Calculations on Hf2Ti2Al3 in No. 191 (+3% uniaxial strain parallel to [1-100]) with PBEsol yield a mean atomic volume of 17.5 Å³ per atom.

With r2SCAN, we obtain for W5Co in No. 65 a mean atomic volume of 15.2 Å³ per atom.

Calculations on PtN2 in No. 205 ((111)-plane biaxial strain: -0.5%) with PBEsol yield a mean atomic volume of 9.2 Å³ per atom.

Calculations on 21R-SiC (at 4 GPa) with GFN1-xTB (tight binding) yield a mean atomic volume of 11.1 Å³ per atom. In experiments on SiC (P3m1) at ambient pressure, the volume is 10.34 Å³/atom (diffraction).